Computed values

1. β-quartz silicon dioxide, [1-100] axis strained uniaxially by +1%: r2SCAN (remark: doubtful) hole mass (harmonic mean over directions) 2.436 m_e
2. monoclinic NiPdSi2 [P2_1, no. 4]: r2SCAN shortest distance from Pd to its first shell of neighbours 2.412 Å, longest distance from Pd to its first shell of neighbours 3.055 Å
3. monoclinic ordered Mg0.5Hg0.5ClBr [Cm, no. 8]: LDA volume 24 Å³ per atom
4. rhombohedral ordered HgS0.6Se0.2Te0.2 [R3m, no. 160]: PBEsol energy of formation -0.1 eV per atom
5. thallium indium disulfide-III [P6_3/mmc, no. 194]: LDA energy of formation -0.6 eV per atom
6. Ba2OS [R-3m]: PBEsol (remark: doubtful) static permittivity 38
7. monoclinic Cs6Cr2O5 [Cm, no. 8]: WC density of states within about 0.4 eV of the Fermi level 0.353 states/eV per atom, spin polarisation near the Fermi level 27.23 %, largest spin moment on one atom 2.088 μB
8. hexagonal silicon carbide [P6_3/mmc, no. 194]: LDA volume 8 Å³ per atom [measured: SiC (R3m): volume = 10.33 Å³/atom (diffraction)]